First-principles data

Calculations on rhombohedral caesium germanium iodide (start: r²SCAN) with GW (G0W0@r2SCAN) yield a theoretical energy gap of 1.43 eV. As measured, it has a band gap of 1.6 eV.

With hybrid DFT (HSE06), we obtain for Mg<sub>4</sub>SbS<sub>2</sub>Br (I-42m, no. 121) a theoretical energy gap of 1.88 eV.